Simulation summary

When rhombohedral Bi2Se3 (R-3m) is calculated with PBE+D3(BJ), the mean atomic volume is 28 Å³ per atom. Experiment gives it a volume of 28.38 Å³/atom (diffraction).

We ran DFT-LDA on the (010) surface of LiSrSb (Pnma) (7.1 Å film) and found that its calculated direct band gap is 1.085 eV.

We ran PET-OMat-S (machine-learned potential) on La2Ni2Pd2Zn3Ge3 (P-3m1) and found that its mean atomic volume is 18 Å³ per atom.

We ran r2SCAN meta-GGA on the B$_{\mathrm{Ge}}$ defect (site 3 of 5) in SiGe$_{5}$N$_{8}$ (No. 6) (1 in every 10 substituted) (remark: doubtful) and found that its total magnetization of the cell is 0.188 μ_B and its maximum site-projected spin moment is 0.182 μ_B.

We ran SevenNet-l3i5 (machine-learned potential) on the O$_{\mathrm{i}}^{×}$ defect in LiTi$_{2}$O$_{4}$ (No. 141) (28-atom host supercell, chemical potentials taken from the elemental phases) and found that its defect formation energy is -0.9 eV.

We ran DFT (PBE) on ilmenite-type ZnSiO3 (R-3) and found that its heat of formation is -2.1 eV atom⁻¹. When ZnSiO3 (phase not stated) is measured, the formation enthalpy is -1262 kJ/mol, or -2.616 eV/atom.

When CuGaAsBr (R3m) is calculated with PBE+D4, the calculated direct band gap is 0.240 eV.

When the (001) surface of VSi2 (Fddd) (8.3 Å film) is calculated with DFT-LDA, the density of states within about 0.2 eV of the Fermi energy is 0.854 states/eV per atom.